We ran r2SCAN+rVV10 on BeCu2SiTe4 in Pc and found that its enthalpy of formation is -0.18 eV per atom. When Ba3FeMo2O12 in C2/c is calculated with r2SCAN+U, the shear modulus of elasticity is 23 GPa and the E is 63 GPa. When LiBiO2 (lithium bismuth oxide) in Ibam is calculated with HSE06 hybrid DFT, the theoretical E_g^dir is 3.17 eV. When the (310) face of Sc-Mg-Cu compound Sc5MgCu4 in P4/m is calculated with r2SCAN meta-GGA, the surface energy is 1.41 J/m^2. When YCuO3 (yttrium copper oxide) in P63cm is calculated with r2SCAN+U, the density ρ is 5.44 g/cm^3 and the electronic DOS g(E_F) is 0.091 per eV per atom. We ran r2SCAN+rVV10 on GaTe (gallium(II) telluride) in P-3m1 and found that its magnetization M is 0.00 μ_B/atom. When Ca2PbO4 in Fd-3m is calculated with HSE06 hybrid DFT, the theoretical band-gap energy is 2.34 eV. In experiments on Ca2PbO4 (orthorhombic, Pbam), the band gap is 2.94 eV (powder). We ran r2SCAN+rVV10 on SrEr2Te4 in Pnma and found that its bulk modulus B_0 is 47 GPa. We ran DFT (PBEsol) on Mn15Ni47BeB (manganese nickel beryllium boride) in Imm2 and found that its enthalpy of formation is -0.06 eV per atom. We ran r2SCAN meta-GGA on MgHfN2 (magnesium hafnium nitride) in P-6 and found that its theoretical E_g^dir is 3.00 eV. We ran r2SCAN meta-GGA on the Ag-Hg-In compound Ag3Hg2In in P-3m1 and found that its magnetization M is 0.00 μ_B/atom. We ran r2SCAN meta-GGA on RaHfN2 (radium hafnium nitride) in P4/nmm and found that its density ρ is 9.58 g/cm^3, its formation energy ΔE_cp relative to the most competing phases is -124 meV atom⁻¹ and its crystal binding energy relative to isolated atoms is 5.81 eV per atom. We ran r2SCAN meta-GGA on Y8P3S4 in C2/m and found that its magnetization M is 0.00 μ_B/atom. When InK2IO6 in Fm-3m is calculated with HSE06 hybrid DFT, the theoretical band-gap energy is 0.97 eV. When the (201) face of YHfTaO6 (yttrium hafnium tantalum oxide) in P212121 (against: GaAs) is calculated with r2SCAN meta-GGA (remark: about 0.8 eV more on a face of like energy), the IE (semilocal DFT) is 6.69 eV and the electron affinity at the semilocal level is 1.97 eV. When Sc3As in Pnma is calculated with r2SCAN meta-GGA, the volume per atom is 21.8 Å3/atom. When Cu2O (copper(I) oxide) in C2/m is calculated with r2SCAN+U+rVV10, the density ρ is 6.13 g/cm^3. Experiment gives Cu2O (phase not stated) a density of 6 g/cm³ (cubic crystals). We ran r2SCAN meta-GGA on Li2CoN (lithium cobalt nitride) in P6/mmm and found that its magnetization M is 0.00 μ_B/atom. We ran derived from HSE06, and from the study of doping limits (r2SCAN+rVV10, against HSE06's band edges) on Y2ZnTe4 (yttrium zinc telluride) in Pnma and found that its width of the Fermi-level window between the doping limits is 1.59 eV. When the (211) surface of NaBa4B3N6 in Im-3m is calculated with r2SCAN meta-GGA, the surface energy is 0.74 J/m^2. We ran HSE06 hybrid DFT on Zr9Si7O32 in I-42m and found that its theoretical band-gap energy is 6.21 eV. We ran r2SCAN meta-GGA on IrPt3Si2 (iridium platinum silicide) in P-4m2 and found that its shear modulus of elasticity is 93 GPa and its E is 248 GPa. When KZr2TaON3 in R3m is calculated with DFT (PBEsol), the enthalpy of formation is -1.74 eV per atom. When RbBa2Hf2TaO9 in Cmcm is calculated with r2SCAN meta-GGA, the theoretical band-gap energy is 2.33 eV.